{"formula": "PaRh₆GaAs₃", "sg": "P6̄m2, #187", "xc": "r²SCAN", "volume [Å³ per atom]": 16}
{"formula": "CaIrF₆", "sg": "R3̄, #148", "xc": "r²SCAN", "volume [Å³ per atom]": 15}
{"formula": "Tl₂HgSnSe₄", "sg": "I4̄2m, #121", "xc": "PBE", "volume [Å³ per atom]": 30}
{"formula": "γ-MnSe", "xc": "r²SCAN", "volume [Å³ per atom]": 25, "experimental value": "volume = 24.70 Å³/atom (diffraction)"}
{"formula": "AcOCl", "sg": "P4/nmm, #129", "xc": "r²SCAN", "volume [Å³ per atom]": 22, "experimental value": "volume = 21.31 Å³/atom (diffraction)"}
{"formula": "MgBe2Al2C3", "sg": "P-3m1", "xc": "r²SCAN", "volume [Å³ per atom]": 10}
{"formula": "PdRhO₄", "sg": "P2/m, #10", "xc": "r²SCAN", "volume [Å³ per atom]": 10}
{"formula": "Mg₃CdSe₄", "sg": "Amm2, #38", "xc": "r²SCAN+rVV10", "volume [Å³ per atom]": 28}